{"formula": "SnSiO4", "sg": "F-43m", "xc": "AM05", "remark": "without LO-TO splitting", "ω_max(Γ) [cm^-1]": 1055}
{"formula": "Pb-Li-Sn compound PbLi2Sn", "sg": "Fm-3m, no. 225", "xc": "MACE-MPA-0 (machine-learned potential)", "remark": "without LO-TO splitting", "ω_max(Γ) [cm^-1]": 248}
{"formula": "lithium aluminum lead oxide LiAlPb2O6", "sg": "P4/mmm, no. 123", "xc": "SevenNet-0 (machine-learned potential)", "remark": "without LO-TO splitting", "ω_max(Γ) [cm^-1]": 643}
{"formula": "ordered AlSe0.75S0.25", "sg": "P3m1, no. 156", "xc": "PET-OMat-S+D3(BJ) (machine-learned potential)", "remark": "without LO-TO splitting", "ω_max(Γ) [cm^-1]": 461}
{"formula": "platinum nickel silicide PtNiSi2", "sg": "Pmc21, no. 26", "case": "pressure: 5 GPa", "xc": "PET-OMAD-S (machine-learned potential)", "remark": "without LO-TO splitting", "ω_max(Γ) [cm^-1]": 423}
{"formula": "GeBiSbS4", "case": "two-dimensional crystal", "xc": "DFT-LDA", "remark": "without LO-TO splitting", "ω_max(Γ) [cm^-1]": 291}
{"formula": "LiSi2N3", "sg": "Cmc21, no. 36", "xc": "DFT (PBEsol)", "remark": "without LO-TO splitting", "ω_max(Γ) [cm^-1]": 1060}
{"formula": "Ta2WGeSi4", "sg": "Pmm2", "xc": "MACE-MPA-0 (machine-learned potential)", "remark": "without LO-TO splitting", "ω_max(Γ) [cm^-1]": 244}
{"formula": "rhombohedral BiFeO3", "sg": "R3c", "case": "at 7.5 GPa", "xc": "SevenNet-l3i5 (machine-learned potential)", "remark": "without LO-TO splitting", "ω_max(Γ) [cm^-1]": 552, "measured": "BiFeO3 (R3c) at ambient pressure: highest zone-centre phonon = 598.84 cm⁻¹ (E mode, highest Raman-active mode)"}
{"formula": "lead oxide PbO", "case": "two-dimensional crystal, at the lattice parameters of SnO", "xc": "DFT (PBEsol)", "remark": "doubtful: it relaxed to a cell whose proportions differ from the given one's by over 8%; without LO-TO splitting", "ω_max(Γ) [cm^-1]": 529}
{"formula": "ZnSiN2", "sg": "R3m, no. 160", "case": "(0001) biaxial strain, ε = -2.4%", "xc": "DFT (PBEsol)", "remark": "without LO-TO splitting", "ω_max(Γ) [cm^-1]": 1029}
{"formula": "2H-SiC", "sg": "P63mc", "case": "+1.5% biaxial strain in the (0001) plane", "xc": "r2SCAN meta-GGA", "remark": "without LO-TO splitting", "ω_max(Γ) [cm^-1]": 832, "measured": "unstrained SiC (3-layer polytype, F-43m): highest zone-centre phonon = 795 cm⁻¹ (Raman)"}
{"formula": "Ge3Si", "sg": "P3m1", "case": "+1.5% biaxial strain in the (0001) plane, other dimensions held", "xc": "Tersoff (force field)", "remark": "without LO-TO splitting", "ω_max(Γ) [cm^-1]": 417}
{"formula": "LiAgF2", "sg": "R-3m", "case": "-3% uniaxial strain along [1-100]", "xc": "r2SCAN meta-GGA", "remark": "without LO-TO splitting", "ω_max(Γ) [cm^-1]": 491}
{"formula": "rubidium silver chloride RbAgCl2", "sg": "P-3m1, no. 164", "xc": "DFT (PBEsol)", "remark": "without LO-TO splitting", "ω_max(Γ) [cm^-1]": 184}
{"formula": "LuAuSn", "sg": "F-43m", "xc": "MACE-MPA-0 (machine-learned potential)", "remark": "without LO-TO splitting", "ω_max(Γ) [cm^-1]": 141}